PET-MAD-S 1.6 (machine-learned potential) predicts that PtSnSe in No. 29 has a compression modulus of 107 GPa.
DFT-PBEsol predicts that Hf2ZrPtS8 in No. 12 (remark: doubtful: the gap is so narrow that the bands may be inverted) has a hole eff. mass (directional harmonic avg.) of 0.538 m_e.
PET-OMAD-S (machine-learned potential) predicts that RhPSe in No. 198 has a compression modulus of 151 GPa.
DFT-r2SCAN gives Au4Zr2Se3S3 in No. 8 (remark: without LO-TO splitting) a highest optical phonon frequency at Γ of 402 1/cm.
SevenNet-l3i5 (machine-learned potential) predicts that HgCd4SeTe4 in No. 160 (-0.75% equibiaxial strain in (0001)) has a lowest zone-center optical phonon frequency (negative if imaginary) of 17.99 1/cm.
DFT-HSE06 predicts that YCu3As2 in No. 164 (constrained to the YCu3P2 lattice) (remark: without LO-TO splitting) has a highest optical phonon frequency at Γ of 249 1/cm.
DFT-r2SCAN predicts that Zn2MgAl2 in No. 139 has a ρ_calc of 3.962 g/cm3, an avg. NN distance rNN of 2.588 Å, a lattice constant a of 3.883 Å, a c lattice constant of 11.62 Å and a mean distance between the magnesium site and the 8 closest atoms of 2.994 Å.
PET-MAD-S 1.6 (machine-learned potential) gives SrCaPt2Cd in No. 44 a shear modulus (VRH average) of 28.19 GPa, an E_Hill of 74.54 GPa, a ν_VRH of 0.322, a longitudinal acoustic velocity (polycrystalline average) of 3.484 km/s, an aggregate shear-wave velocity VS of 1.784 km/s and an elastic Debye temperature θD of 207.3 K.
SevenNet-l3i5 (machine-learned potential) predicts that Cu2SiS3 in Cmc21 (-2% biaxial strain in the (001) plane) has a lowest zone-center optical phonon frequency (negative if imaginary) of 70.39 1/cm.
DFT-PBEsol predicts that BaMoSe4 in I41/a has a CBM effective mass of 1.12 m_e.
AM05 gives NiAs-type AlAs in P63/mmc (+2% uniaxial strain along [0001], other dimensions held) a lowest zone-center optical phonon frequency (negative if imaginary) of 148.2 1/cm.
DFT-PBEsol gives wurtzite InP in No. 186 (remark: without LO-TO splitting) a highest optical phonon frequency at Γ of 327 1/cm. As measured, InP (zinc blende (B3), F-43m) has a highest zone-centre phonon of 306.9 cm⁻¹ (confocal micro-Raman).
DFT-PBEsol predicts that MnRe2FeB4 in No. 6 has a compression modulus of 329 GPa.
r²SCAN+D3(BJ) predicts that CsRbHOCl in No. 1 has a CBM effective mass of 0.43 m_e.
HSE06+D3 gives I2Br in C2 (+3% uniaxial strain along [010], other dimensions held) (remark: doubtful: it relaxed to a cell whose proportions differ from the given one's by over 8%) a calculated band gap Eg of 2.3 eV.
DFT-PBEsol predicts that PbWF6 in No. 225 has a formation enthalpy of -2.2 eV per atom.
GFN1-xTB (tight binding) predicts that TiN in F-43m has a ΔE relative to the B1 phase of 94.33 meV per atom.
r²SCAN+rVV10+SOC predicts that Tl2CdSnTe3Se in Cm (remark: doubtful: it includes the strain energy of another functional's geometry) has a formation enthalpy of -0.3 eV per atom.
DFT (LDA) gives CdInAsS in No. 160 a shear modulus (VRH average) of 23.94 GPa, an E_Hill of 63.82 GPa, a C11 of 103.1 GPa, a C12 of 47.97 GPa, a C13 of 40.76 GPa and a C33 of 108.5 GPa.
PET-OMAD-S (machine-learned potential) gives ZnPbSn2P3Sb in No. 1 (-0.5% equibiaxial strain in (100)) a volume per atom of 27 Å³/atom.
DFT-PBEsol predicts that ZnPt2In in No. 25 (+0.5% equibiaxial strain in (010)) has a volume per atom of 16 Å³/atom.
HISS gives TiRuFeGe in No. 216 (+1.5% uniaxial strain parallel to [001]) a volume per atom of 13 Å³/atom.
DFT-HSE06 gives TaMoSe2Te2 in No. 156 an average DOS within approximately ±0.2 eV of the Fermi level of 0.377 states/eV per atom.
r²SCAN+rVV10 gives Ca3Ni2O5 in Immm a formation enthalpy of -2.4 eV per atom.